Calculations on PtCo2 (I4/mmm, no. 139) with r²SCAN yield a bulk modulus B of 228 GPa. Calculations on LiYF4 (I41/a) with optB86b-vdW yield a bulk modulus B of 84 GPa. In the lab, it shows a bulk modulus of 81 GPa (Voigt average of ultrasonic elastic constants). Calculations on Rb (Im-3m) with AM05 yield a bulk modulus B of 3 GPa. In experiments on Rb (Im-3m), the bulk modulus is 2.46 GPa (bcc (Rb-I), powder, 300 K, x-ray diffraction). Calculations on MnCr4 (I4/m, no. 87) with r²SCAN yield a bulk modulus B of 71 GPa. Calculations on PdPt5 (P4/mmm) with r²SCAN yield a bulk modulus B of 247 GPa. Calculations on cubic Laves phase Cu2Mg with BEEF-vdW yield a bulk modulus B of 83 GPa. Experiment gives Cu2Mg (Fd-3m) a bulk modulus of 87.99 GPa (298 K, adiabatic). With r²SCAN, we obtain for IrCa2BaO5 (Immm, no. 71) a bulk modulus B of 137 GPa. With r²SCAN, we obtain for La2ScAgO (P4/mmm) a bulk modulus B of 69 GPa. Calculations on SnLa2CaO (P4/mmm, no. 123) with r2SCAN+rVV10 yield a bulk modulus B of 70 GPa. With r²SCAN, we obtain for Hf4VN4 (I4/m) a bulk modulus B of 209 GPa. With PET-OMAD, Reuss's bound at 300 K, on a structure that the potential relaxed and DFT didn't, we obtain for alpha-GeTe (R3m) a bulk modulus B of 37 GPa. Experiment gives it a bulk modulus of 38.7 GPa (rhombohedral, ceramic, 300 K, derived from ultrasonic sound velocities). Calculations on NiLaGeN (P4/nmm, no. 129) with r²SCAN yield a bulk modulus B of 135 GPa.